HfAg [P4/nmm]; MS2; lattice constant a: 3.391 Å; lattice constant c: 6.544 Å
vacancy-ordered double perovskite Rb2TeBr6 [Fm-3m]; revPBE+D3; formation energy: -1.10 eV per atom
C15 ZrFe2 [Fd-3m]; GGA-PBEsol; bulk modulus: 176 GPa [observed: bulk modulus 148.2 GPa (C15, 0.9% porosity, ultrasonic velocities)]
Ba2ZrS4 [I4/mmm]; optB86b-vdW; volume: 27.5 Å³ per atom
CsCl-type CsAu [Pm-3m]; HSE; lattice constant a: 4.382 Å [observed: a = 4.258 Å (single crystal, single-crystal structure refinement)]
chalcopyrite CdSnAs2; PBE+D3; formation energy: -0.06 eV per atom [observed: formation enthalpy -60.7 kJ/mol]
cubic SrF2 [Fm-3m]; r²SCAN; longitudinal speed of sound: 5.32 km/s; transverse speed of sound: 2.88 km/s; Debye temperature: 378 K [observed: longitudinal speed of sound 5.228 km/s (260 K, Hill average of single-crystal elastic constants), transverse speed of sound 2.856 km/s (fluorite, 295 K, Hill average of single-crystal constants, ultrasonic pulse), Debye temperature 380 K]
wurtzite-derived BeSiN2; optB88-vdW; formation energy: -1.39 eV per atom
Ni3TeO6 [R3], lattice parameters and atomic positions from r2SCAN+U; r2SCAN0; theoretical least direct gap: 4.71 eV [observed: band gap 2.6 eV (single crystal, optical transmittance)]
monoclinic ZrO2 [P21/c]; rev-vdW-DF2; volume: 11.8 Å³ per atom [observed: volume 11.73 Å³/atom (298 K, diffraction)]
CsCl-type TmCd [Pm-3m]; r2SCAN0; elastic constant C33: 96.9 GPa; elastic constant C44: 60.1 GPa; elastic constant C66: 60.1 GPa
SrCd2Sb2 [P-3m1]; optB86b-vdW; volume: 30.3 Å³ per atom [observed: volume 30.04 Å³/atom (diffraction)]
cubic SrTiO3 [Pm-3m]; r2SCAN0 (remark: the highest polar mode's); TO phonon at Γ: 552 cm⁻¹
EuPO4 [P21/c]; PBE+D3; elastic constant C33: 166 GPa; elastic constant C44: 49.0 GPa; elastic constant C66: 45.8 GPa
SmBiW2O9 [Pnma]; optB86b-vdW; formation energy: -2.46 eV per atom
zinc-blende BeS [F-43m]; r²SCAN; theoretical least direct gap: 6.22 eV